Q: What does DFT-LDA give for AgAuGa2Se4 [I-4]?
A: The calculated largest spacing between adjacent energy levels near the Fermi level is 0.208 eV and the calculated HOMO-LUMO gap is 0.208 eV.

Q: What does r²SCAN+D4 give for As$_3$GaIn$_4$P$_2$ [C2]?
A: The calculated largest spacing between adjacent energy levels near the Fermi level is 0.586 eV and the calculated HOMO-LUMO gap is 0.586 eV.

Q: What does GGA-PBEsol give for a neutral O monovacancy (site 2 of 4) in CaO$_6$PbSn$_2$ [Amm2] (calculated in a cell of 30 atoms)?
A: The calculated largest spacing between adjacent energy levels near the Fermi level is 1.477 eV and the calculated HOMO-LUMO gap is 1.477 eV.

Q: What does HISS give for O$_4$Sr$_5$ [I4/m]?
A: The calculated largest spacing between adjacent energy levels near the Fermi level is 3.164 eV and the calculated HOMO-LUMO gap is 0.711 eV.

Task: estimate the HSE result for Cs$_2$Cu$_3$F$_{12}$Sn [R$\bar{3}$m] (remark: not the ground state).
Answer: calculated largest spacing between adjacent energy levels near the Fermi level 4.259 eV, calculated HOMO-LUMO gap 4.259 eV and largest on-site spin moment 0.845 Bohr magnetons
Experiment gives Cs2Cu3F12Sn (monoclinic low-temperature phase, P21/c) an ordered moment of 0.52 μB (for Cu, 10 K, neutron powder diffraction).

Task: estimate the DFT-LDA result for a neutral Al vacancy (site 5 of 6) in ScGaAl6N8 [Pm] (32-atom cell) (remark: doubtful: the moment doesn't fit the electron count, so bands are partly filled on this k-mesh).
Answer: calculated largest spacing between adjacent energy levels near the Fermi level 2.700 eV and calculated HOMO-LUMO gap 0.000 eV

Task: estimate the B3LYP result for a neutral Hg-on-Zn antisite (site 2 of 6) in HgS$_4$Zn$_3$ [R3m] (calculated in a cell of 48 atoms).
Answer: calculated largest spacing between adjacent energy levels near the Fermi level 1.661 eV and calculated HOMO-LUMO gap 1.661 eV

Task: estimate the HSE result for Al substituting for Mn in MnF2 [Pbcn] (1 in 8) (remark: doubtful: the moment doesn't fit the electron count, so bands are partly filled on this k-mesh).
Answer: calculated largest spacing between adjacent energy levels near the Fermi level 4.273 eV, calculated HOMO-LUMO gap 0.000 eV, M$_{tot}$ per cell 5.25 Bohr magnetons and largest on-site spin moment 4.682 Bohr magnetons
Experiment gives undoped MnF2 (rutile, P42/mnm) a band gap of 9.0 eV.

Q: What does HSE give for stishovite (SiO2) [P42/mnm]?
A: The calculated largest spacing between adjacent energy levels near the Fermi level is 7.663 eV and the calculated HOMO-LUMO gap is 7.663 eV.
In the lab, it shows an optical gap of 8.75 eV (single crystal, 290 K, optical absorption threshold).

Task: estimate the DD-RSH-CAM result for Cl$_3$Gd$_2$N [Pbcn].
Answer: calculated largest spacing between adjacent energy levels near the Fermi level 5.168 eV, calculated HOMO-LUMO gap 5.168 eV and largest on-site spin moment 6.996 Bohr magnetons

Task: estimate the LAK result for a neutral O interstitial defect in AgCl$_6$LiPb$_2$ [R3] (calculated in a cell of 40 atoms).
Answer: calculated largest spacing between adjacent energy levels near the Fermi level 3.076 eV and calculated HOMO-LUMO gap 3.076 eV

Q: What does DFT-LDA give for CaH$_2$O$_2$ [P$\bar{3}$m1]?
A: The calculated largest spacing between adjacent energy levels near the Fermi level is 4.057 eV and the calculated HOMO-LUMO gap is 4.057 eV.